Simulation summary

Q: What does MACE-MPA-0 (machine-learned potential) give for Cu2CdSnO4 (P-3m1, #164)?
A: The volume per atom is 15.0 Å³ per atom.

Task: estimate the LDA result for Sr2NCl (R-3m, #166).
Answer: volume per atom 21.5 Å³ per atom
Experimentally, Sr2NCl (R-3m) has a volume of 22.81 Å³/atom (diffraction).

Task: estimate the PBE result for L10 NiFe (P4/mmm) (-1.5% uniaxial strain along [001]).
Answer: volume per atom 11.3 Å³ per atom
Experiment gives unstrained NiFe (P4/mmm) a volume of 11.49 Å³/atom (diffraction).

Q: What does PBEsol give for CsRu2O6 (Fd-3m, #227)?
A: The volume per atom is 14.2 Å³ per atom.